Simulation summary

| Formula | Symmetry | Functional | Hole mass (harmonic mean over directions) [m_e] | Melting point [K] | measured |
|---|---|---|---|---|---|
| wurtzite CdS | P6₃mc | r²SCAN | 0.404 | 1541 | hole mass = 0.8 m_e (300 K), melting point = 1748 K (handbook value) |